Computed values

formula  space group  case  theory  remark  result  measured
actinium phosphide (AcP)  Fm-3m  temperature: 300  r2SCAN+rVV10  -  lattice contribution to the c-axis thermal conductivity at 300 K from Boltzmann transport theory at the r2SCAN level 12.68 W/m-K  -
iron aluminum germanide (Fe₄Al₃Ge)  P4/mmm  -  r2SCAN+DMFT at 600 K with a fixed double counting, paramagnetic, with an assumed rate for phonons  with mostly assumed scattering  DMFT resistivity at 600 K 34 uOhm cm  -
thallium zinc selenide (Tl₂Zn₃Se₄)  Pmc2₁  -  r2SCAN  -  mass density 6.74 g/cc; decomposition energy (negative if stable) 84 meV atom⁻¹; cohesive energy (E_coh) 2.71 eV atom⁻¹  -
CoMoO₃(SeO₃)·H₂O  P-1  -  harmonic phonons (r2SCAN+U, with PBEsol+U's Born charges)  -  minimum Γ-point optical phonon frequency using r2SCAN with a Hubbard U correction (imaginary modes negative) 78 cm⁻¹; average vibrational frequency from r2SCAN with a Hubbard U correction 596 cm⁻¹; zero-point vibrational energy (ZPVE) calculated with r2SCAN+U 110.7 meV atom⁻¹; phonon ω_max (r2SCAN+U) 3481 cm⁻¹  -
Ga₁₉Sb₁₅P₄  R3  -  r2SCAN  -  magnetic moment per atom 0.0 μB/atom  -
ScMgSb  P4/nmm  -  r2SCAN  -  compression modulus 57 GPa  -
lead bismuth telluride (Pb₄Bi₂Te)  R-3m  -  HSE06 with spin-orbit coupling  -  HSE06 band gap including spin–orbit coupling 0.00 eV  -
gold tin sulfide (Au₂SnS₂)  P2₁/c  temperature: 300  Boltzmann equation in PET-MAD, on a structure that the potential relaxed and DFT didn't  -  MLIP-BTE fraction of phonon thermal conductivity arising from intermode tunneling at 300 K 37.00 %; fraction of the scattering of heat-carrying phonons arising from four-phonon (4ph) processes at 300 K in a Boltzmann transport calculation with a machine learning interatomic potential (MLIP) 17.0 %; phonon mean free path at 50% cumulative lattice thermal conductivity at 300 K (BTE, machine-learning potential) 5.0 nm; a-axis lattice thermal conductivity at 300 K (BTE, machine-learned potential) 0.24 W/m-K; phononic thermal conductivity κph parallel to the crystallographic b axis at 300 K from the BTE with a machine learning potential (MLP) 0.28 W/m-K; c-axis lattice thermal conductivity at 300 K from the Boltzmann transport equation with a machine-learned potential 0.32 W/m-K  -
Mo₂NbHg₂KTe₂Se₄  Cm  -  HSE06  -  calculated band gap Eg 0.7 eV  -
calcium bismuth oxide (Ca₃Bi₂O₈)  I4₁/a  -  r2SCAN  -  compression modulus 111 GPa  -
germanium selenide (GeSe)  R3m  -  r2SCAN+rVV10  -  mass density 5.17 g/cc; cohesive energy (E_coh) 3.59 eV atom⁻¹; DOS(EF) 0.026 per eV per atom  GeSe (Pnma): cohesive energy = 642 kJ/mol (heats of formation); GeSe (orthorhombic, Pnma): density = 5.52 g/cm³
cesium perrhenate (CsReO₄)  Pnma  -  PBE0  -  formation enthalpy -1.9 eV atom⁻¹  formation enthalpy = -1076 kJ/mol (298 K)
chromium dioxide (CrO₂)  Pbcn  -  r2SCAN+U  -  magnetic moment per atom 0.7 μB/atom  CrO2 (P42/mnm): saturation moment per atom = 0.677 μB
Nb₃C₂H  Immm  -  r2SCAN with the coupling to phonons  -  electronic heat capacity coefficient γel (r2SCAN functional) 4.85 mJ/(mol K²)  -
beta-calcium tetraborate  -  -  r2SCAN  -  shear modulus G 124 GPa; modulus of elasticity 288 GPa  -
zinc beryllium sulfide (Zn₂Be₁₁S₁₂)  I-4m2  -  r2SCAN  -  volume per atom 15 A^3/atom  -
scandium vanadium carbide (ScVC₂)  Pnma  -  r2SCAN  -  shear modulus G 117 GPa; modulus of elasticity 295 GPa  -
zirconium monogermanide (ZrGe)  Cmcm  spin-orbit: if heavy  linear response in r2SCAN  -  λ 0.25  -
lithium beryllium arsenide (LiBeAs)  P4/nmm  -  r2SCAN  -  volume per atom 14 A^3/atom  volume = 14.57 Å³/atom (diffraction)
Ti₃Mn₂GeO₁₂  Cmm2  -  r2SCAN+U  -  formation enthalpy -2.6 eV atom⁻¹  -
Gd2Ta2O5N2  I4122  -  r2SCAN  -  magnetic moment per atom 0.0 μB/atom  -
Al₃MgNOF₁₂  R3m  -  r2SCAN+rVV10  -  magnetic moment per atom 0.0 μB/atom  -
Sc₂Sr₃Si₃O₁₂  Ia-3d  (211)-oriented surface  r2SCAN  may be polar  surface energy per unit area 1.8 J/m2  -
Hf3Ru3SiAs2  P-62m  -  r2SCAN  -  mass density 11.85 g/cc; decomposition energy (negative if stable) -37 meV atom⁻¹; cohesive energy (E_coh) 6.33 eV atom⁻¹; DOS(EF) 0.51 per eV per atom  -